Calculated properties

r²SCAN predicts that tetragonal MgLaSn (P4/nmm, #129) has a unit-cell parameter a of 4.654 Å, a c-axis lattice parameter of 7.892 Å, a volumetric mass density of 5.478 g/cc and a mean nearest-neighbour (NN) spacing of 3.099 Å. GGA-PBEsol predicts that Pb7SnS8 (Fm-3m) has a lowest zone-center optical phonon frequency (negative if imaginary) of -25.49 cm^-1. SevenNet-0 (machine-learned potential) gives rhombohedral Au₂CuSn (R3m, #160) (-0.5% biaxial strain in the (10-10) plane) a lowest zone-center optical phonon frequency (negative if imaginary) of 58.02 cm^-1. r²SCAN predicts that rhombohedral ZnIn₄N₄S (R3m, #160) (+2% biaxial strain in the (0001) plane, other dimensions held) (remark: without LO-TO splitting) has a highest phonon wavenumber at q = 0 (without LO–TO splitting) of 573 cm^-1. LDA gives hexagonal TiSi₂C₃ (P6₃mc, #186) (+3% uniaxial strain along [0001]) a calculated E_gap of 0.92 eV. GGA-PBEsol predicts that tetragonal ZnHfN₂ (I4̄2d, #122) (+1.6% biaxial strain in the (001) plane) has a mean atomic volume of 13.4 Å³ per atom. HSE predicts that cubic MgY₃O (Pm3̄m, #221) (on the lattice of MgSc3O) (remark: without LO-TO splitting) has a highest phonon wavenumber at q = 0 (without LO–TO splitting) of 551 cm^-1. SG4 predicts that tetragonal BaIn₄GeSi₂ (P4/mmm, #123) (on the lattice of BaMg4GeSi2) has a calculated E_gap of 0.00 eV. Experimentally, Ba2CdAs2 (Cmc21) has a volume of 32.18 Å³/atom (150 K, diffraction). LDA gives Ba2CdAs2 (Cmc21) a mean atomic volume of 30.7 Å³ per atom. TM predicts that tetragonal LaAu₂ZnGa (I4̄m2, #119) has a formation energy from the elements of -0.55 eV/atom. HSEsol gives tetragonal BaMgZn (P4/nmm, #129) (on the lattice of BaMgAu) (remark: doubtful: the average over energy may be far from the value at the Fermi level itself, and can even change the other way) a DOS within ~0.2 eV of E_F of 0.559 states/eV per atom. SG4 predicts that rhombohedral CdHg₆Se₇ (R3m, #160) has a calculated E_gap of 0.00 eV. r²SCAN gives tetragonal Mg₂ZnO₃ (I4/mmm, #139) (-0.8% uniaxial strain along [001]) a mean lateral strain ε_lat of 0.235 %. WC gives SrAg2Te2 (P-3m1) a calculated minimum direct energy gap of 0.923 eV. r2SCAN+rVV10 predicts that trigonal ZrMoSe₃Te (P3m1, #156) (+3% shear strain between [1-100] and [0001]) has a lowest zone-center optical phonon frequency (negative if imaginary) of 20.01 cm^-1. MS2 gives cubic Hf₃ZrCN₃ (Pm3̄m, #221) a DOS within ~0.2 eV of E_F of 0.271 states/eV per atom. HSE predicts that trigonal WTi₂SiC₄ (P3m1, #156) has a calculated E_gap of 0.00 eV. r²SCAN gives tetragonal SrMo₂Si₂C (P4/mmm, #123) (+3.6% shear strain between [100] and [001]) a DOS within ~0.2 eV of E_F of 0.419 states/eV per atom, a strain energy E_s of 6.122 meV atom⁻¹ and a τ of 3.284 GPa. HISS+SOC predicts that orthorhombic SrCaSb₂O₄Cl₂ (Amm2, #38) has a S-wave velocity of the polycrystalline material of 2.052 km/s and a θ_D^el of 262.6 K. N12-SX gives tetragonal BiSeO (I4/mmm, #139) a calculated E_gap of 1.19 eV. r2SCAN+D3(BJ) predicts that tetragonal Cs₂GeCl₅Br (I4mm, #107) (remark: doubtful) has a directionally averaged hole effective mass (harmonic mean) of 1.816 m0. GGA-PBEsol predicts that tetragonal Sc₂HfGa₅ (I4mm, #107) has a ρ(300 K) of 44.1 uOhm cm. HSEsol predicts that tetragonal AuCu₂SbS₄ (I4̄2m, #121) has a lowest zone-center optical phonon frequency (negative if imaginary) of 17.00 cm^-1. r²SCAN predicts that trigonal In₂AlN₃ (P3̄m1, #164) has a unit-cell parameter a of 3.150 Å, a c-axis lattice parameter of 7.807 Å, a volumetric mass density of 7.390 g/cc, a mean nearest-neighbour (NN) spacing of 2.204 Å, a minimum distance from N to its nearest neighbors of 2.125 Å and a longest N bond length in the first coordination shell of 2.311 Å.